Formula & Space group & Case & Theory & Remark & Result & lab value \\
\hline
Cs2MgI4 & P21/m & - & HSE06 & - & calculated bandgap energy 4.66 eV & - \\
monoclinic C16H6F4N2O2 & P2_1/c, #14 & at p = 4 GPa & HSE06+D3(BJ) & doubtful: the cell isn't fully relaxed & calculated minimum vertical band gap 1.691 eV; mh* (harmonic average over directions) 3.293 m_e & - \\
orthorhombic Ru3Co2Rh3 & Pmm2, #25 & at p = 2.5 GPa & PET-OMat-S (machine-learned potential) & - & cell volume per atom 13.0 Å³ per atom & - \\
triclinic C7H5NS5 & P-1, #2 & uniaxial [100] strain of -1.5%, laterally clamped & HISS & - & calculated bandgap energy 1.90 eV & - \\
TiAg & Imma & - & PBEsol+DMFT & - & maximum PM-phase persistent d-shell moment 0.608 μB; largest instantaneous d-shell moment m_inst 1.780 μB; ratio of the quasiparticle effective mass to the band mass 1.462 & - \\
Ba2CdPBi & Cmc21 & - & LC-ωPBE & - & strong-absorption onset (α = 10 μm⁻¹) 5.540 eV; reflectivity at 589 nm 18.56 %; refractive index n (λ = 589 nm) 2.514; Im(ñ) at 589 nm 0.000; refractive index n (λ = 193 nm) 4.218; Im(ñ) at 193 nm 1.132 & - \\
trigonal PdAu3Ga6 & P3m1, #156 & at p = 16 GPa & BLYP & - & N(E) within ~0.2 eV of EF 0.274 states/eV per atom & - \\
orthorhombic Y2NiZn3 & Pmm2, #25 & - & optB86b-vdW+U+SOC & - & N(E) within ~0.2 eV of EF 0.807 states/eV per atom & - \\
W2GeSn3 & Cm & - & r²SCAN & - & N(E) within ~0.2 eV of EF 0.213 states/eV per atom & - \\
hexagonal Ba3SrNb2O9 & P6_3/mmc, #194 & +1% (0001) biaxial strain & r²SCAN & - & lattice constant a 6.082 Å; c lattice constant 15.77 Å; volumetric mass density 5.455 g/cc; nearest-neighbor distance averaged over all atoms 2.163 Å; d_min(Nb–first shell) 1.878 Å; first-shell Nb bond distance (max.) 1.878 Å & unstrained Ba3SrNb2O9 (P63/mmc): a = 6.064, c = 15.38 Å (diffraction) \\
tetragonal Np4O4IBr3 & I4mm, #107 & - & MVS & - & largest single-site spin moment (m_max) 3.918 μB & - \\
monoclinic MgSbTe2Cl & C2/m, #12 & - & GGA-PBEsol & - & lowest zone-center optical phonon frequency (negative if imaginary) 41.44 1/cm & - \\
Ga7P2Bi4Sb & R3m & - & GGA-PBEsol & - & cell volume per atom 27.7 Å³ per atom & - \\
C12H16CdN2Se8 & C2/m & - & rVV10 & - & mh* (harmonic average over directions) 0.989 m_e & - \\
monoclinic ZrMoSe4 & Cm, #8 & - & r²SCAN+D3(BJ) & - & N(E) within ~0.2 eV of EF 0.502 states/eV per atom & - \\
trigonal TiMo2Se6 & P3m1, #156 & [1-100]–[11-20] shear strain: +5.4% & rev-vdW-DF2 & - & strain energy per atom 9.973 meV/atom; shear component of the stress tensor 2.868 GPa & - \\
rhombohedral ScZrP2 & R-3m, #166 & - & MACE-MPA-0 (machine-learned potential) & - & Hill shear modulus 82.32 GPa; Hill-averaged Young's modulus 197.3 GPa; elastic stiffness c11 216.0 GPa; elastic stiffness c12 44.25 GPa; elastic stiffness c13 67.83 GPa; elastic stiffness c33 189.8 GPa & - \\
trigonal Fe2Pd7 & P-31m, #162 & fixed Fe2Ni7 cell & OFR2 & - & N(E) within ~0.2 eV of EF 0.852 states/eV per atom; spin polarisation of the electronic states near the Fermi level -19.34 %; largest single-site spin moment (m_max) 2.710 μB & - \\
C3H6NSb & C2/c & at 2 GPa & rVV10 & without LO-TO splitting & maximum zone-center phonon frequency (no LO-TO splitting) 3111 1/cm & - \\
hexagonal TaC & P6_3mc, #186 & fixed TaN cell & LDA & doubtful & mean Fermi velocity ⟨vF⟩ 3.900 10⁵ m/s & - \\
tetragonal In4AlP3As2 & I-4m2, #119 & fixed In4AlP3Sb2 cell & r²SCANh & - & calculated bandgap energy 0.88 eV & - \\
tetragonal Rb2O8IBr & I-4m2, #119 & at p = 7.5 GPa & GGA-PBEsol & - & cell volume per atom 15.8 Å³ per atom & - \\
monoclinic Y4Co2Sn5 & C2/m, #12 & +0.5% (010) biaxial strain & SevenNet-0 (machine-learned potential) & - & cell volume per atom 23.8 Å³ per atom & - \\
tetragonal Sc3Mn2Ag & P4/mmm, #123 & - & vdW-DF2 & - & N(E) within ~0.2 eV of EF 1.124 states/eV per atom; spin polarisation of the electronic states near the Fermi level -60.75 %; largest single-site spin moment (m_max) 1.973 μB & - \\
tetragonal SrO2 & I4/mmm, #139 & under uniaxial strain of -1% in the [100] direction & MACE-MPA-0 (machine-learned potential) & - & strain energy per atom 0.560 meV/atom; σ (uniaxial, tension positive) -1.196 GPa & - \\
rhombohedral Au5Sn & R32, #155 & - & revTPSS & - & reflectivity at 589 nm 70.08 %; refractive index n (λ = 589 nm) 1.722; Im(ñ) at 589 nm 3.952; refractive index n (λ = 193 nm) 1.570; Im(ñ) at 193 nm 1.686 & - \\
Ni3AuAl2 & P6/mmm & - & EV93 & - & calculated bandgap energy 0.00 eV & - \\
Fe4CoNi3 & P4mm & - & MEAM (force field) & - & K0 181 GPa & - \\
orthorhombic W5Co & Cmmm, #65 & under uniaxial strain of -1.5% in the [100] direction & GGA-PBEsol & - & cell volume per atom 14.8 Å³ per atom & - \\
monoclinic YRuH6 & C2/m, #12 & - & r²SCAN & - & volumetric mass density 5.098 g/cc; nearest-neighbor distance averaged over all atoms 1.771 Å; lattice constant a 7.140 Å; b lattice parameter 4.667 Å; c lattice constant 4.468 Å; conventional unit cell angle β 120.9 deg & - \\
hexagonal MnNi6Zn & P-6m2, #187 & - & MACE-MPA-0 (machine-learned potential) & - & cell volume per atom 11.4 Å³ per atom & - \\
rhombohedral COS & R3m, #160 & at p = 1 GPa & rVV10 & - & cell volume per atom 18.5 Å³ per atom & - \\